Lattice constant a, by material and method

### Ta5N6 (P63/mcm)
| source | value | notes |
|---|---|---|
| GGA-PBEsol | 5.171 Å | calculated |
| GGA-PBE | 5.218 Å | calculated |
| expt. | 5.176 Å | diffraction |

### AgTl2I3 (R-3)
| source | value | notes |
|---|---|---|
| r²SCAN | 10.62 Å | calculated |
| expt. | 10.443 Å | diffraction |

### stannite Cu2ZnGeSe4
| source | value | notes |
|---|---|---|
| DFT-LDA | 5.497 Å | calculated |
| optB86b-vdW | 5.611 Å | calculated |
| rev-vdW-DF2 | 5.619 Å | calculated |
| vdW-DF3-opt2 | 5.609 Å | calculated |
| AM05 | 5.569 Å | calculated |
| B3LYP | 5.695 Å | calculated |
| GGA-PBEsol | 5.562 Å | calculated |
| optB88-vdW | 5.649 Å | calculated |
| expt. | 5.611 Å | 295 K, X-ray powder diffraction |
| expt. | 5.61 Å | reported as stannite, Cu/Zn disorder likely, X-ray diffraction |
| expt. | 5.606 Å | reported as stannite, Cu/Zn disorder likely, X-ray diffraction |
| expt. | 5.62 Å | stannite |

### hexagonal Mg3BN3
| source | value | notes |
|---|---|---|
| GGA-PBE | 3.563 Å | calculated |
| GGA-PBEsol | 3.533 Å | calculated |
| HSE | 3.53 Å | calculated |
| r²SCAN | 3.535 Å | calculated |
| expt. | 3.545 Å | diffraction |

### Au5Sn (R3)
| source | value | notes |
|---|---|---|
| r²SCAN | 10.31 Å | calculated |
| expt. | 5.092 Å | trigonal, literature experimental structure |

### CePt2Si2 (P4/nmm)
| source | value | notes |
|---|---|---|
| GGA-PBEsol | 4.204 Å | calculated |
| GGA-PBE | 4.257 Å | calculated |
| expt. | 4.25 Å | powder |

### TbB4 (P4/mbm)
| source | value | notes |
|---|---|---|
| GGA-PBEsol | 7.073 Å | calculated |
| r²SCAN | 7.109 Å | calculated |
| B3LYP | 7.127 Å | calculated |
| r²SCAN+D4 | 7.091 Å | calculated |
| GGA-PBE | 7.117 Å | calculated |
| DFT-LDA | 7.015 Å | calculated |
| BLYP | 7.165 Å | calculated |
| PBE0 | 7.089 Å | calculated |
| expt. | 7.118 Å | tetragonal |
| expt. | 7.12 Å | - |
| expt. | 7.119 Å | 295 K, synchrotron powder XRD |
| expt. | 7.119 Å | tetragonal |

### tetragonal ErSi2
| source | value | notes |
|---|---|---|
| GGA-PBEsol | 3.959 Å | calculated |
| expt. | 3.937 Å | - |

### DyRuAsO (P4/nmm)
| source | value | notes |
|---|---|---|
| GGA-PBEsol | 3.99 Å | calculated |
| expt. | 4.022 Å | - |
| expt. | 4.017 Å | 295 K, diffraction |

### Zr2InC MAX phase (P63/mmc)
| source | value | notes |
|---|---|---|
| r²SCAN+D3 | 3.349 Å | calculated |
| r²SCAN | 3.363 Å | calculated |
| PBE0 | 3.347 Å | calculated |
| vdW-DF-cx | 3.336 Å | calculated |
| optB86b-vdW | 3.348 Å | calculated |
| DFT-LDA | 3.308 Å | calculated |
| GGA-PBEsol | 3.33 Å | calculated |
| HSE | 3.349 Å | calculated |
| expt. | 3.34 Å | MAX phase |
| expt. | 3.349 Å | powder, X-ray diffraction |

### TiSb2 (I4/mcm)
| source | value | notes |
|---|---|---|
| GGA-PBE | 6.727 Å | calculated |
| r²SCAN | 6.702 Å | calculated |
| GGA-PBEsol | 6.638 Å | calculated |
| expt. | 6.649 Å | tetragonal CuAl2-type, 298 K, single crystal X-ray diffraction |
| expt. | 6.65 Å | CuAl2 type (C16) |

### ZrNiAl (P-62m)
| source | value | notes |
|---|---|---|
| GGA-PBE | 6.881 Å | calculated |
| GGA-PBEsol | 6.814 Å | calculated |
| r²SCAN | 6.839 Å | calculated |
| expt. | 6.915 Å | X-ray diffraction |